GaB₂N₂As [P3m1], under 2.5 GPa pressure by PBE → average DOS within approximately ±0.2 eV of the Fermi level 0.040 states/eV per atom
In₂GaAlN₄ [Cm] by PBE → unit-cell parameter a 12.37 angstrom, cell parameter along the b axis 3.363 angstrom, lattice parameter c 5.870 angstrom, density 5.875 g/cc, ⟨d_NN⟩ 1.991 angstrom, conventional unit cell angle β 117.7 degrees
In₂GaAlO₆ [Cm] by HSE06@PBE → calculated minimum direct energy gap 3.498 eV
Ge₃Sn [Cm] by PBE → volume 26.8 A^3/atom
PtSb₂ [P3̄m1] by PBE+D3(BJ) → ΔE_f -0.32 eV/atom [experiment: PtSb2 (Pa-3): formation enthalpy -159.6 kJ/mol, or -0.5514 eV/atom (powder, high-temperature direct synthesis calorimetry)]
SnSb2S2Te2, sheet, +1% biaxial strain in its plane by HSE06@PBE (remark: doubtful: the k-points may have missed a band edge, or a crossing of bands) → calculated E_g 0.54 eV
chalcopyrite CuGaSe₂, (001) biaxial strain, ε_∥ = +1.6%, ε_⊥ = 0 by r2SCAN → calculated E_g 0.37 eV [experiment: unstrained CuGaSe2 (chalcopyrite, I-42d): band gap 1.67 eV]
CuPt-ordered GaAlAs₂ by MACE-MPA-0 (machine-learned potential) → volume 23.5 A^3/atom